Calculated properties

Compound, Symmetry, System, Theory, Result, expt.
orthorhombic InNi2, Cmcm, +1.5% uniaxial deformation along [100], PET-MAD-S 1.6 (machine-learned potential), atomic volume 13.6 Å³ per atom, unstrained InNi2 (P63/mmc): volume 12.97 Å³/atom (diffraction)
Ru3Cu2Al5, P2/m, -, v2-sregTM, density of states within about 0.2 eV of the Fermi energy 0.257 states/eV per atom, -
orthorhombic W3Zr2Nb3, Immm, shear strain of +3.6% between the [100] and [001] directions, HSE06, density of states within about 0.2 eV of the Fermi energy 0.779 states/eV per atom; strain energy 4.620 meV/atom; shear stress τ 2.225 GPa, -
monoclinic Cd3Sr2BaO6, C2, -, HLE16, effective mass of electrons 0.47 mₑ, -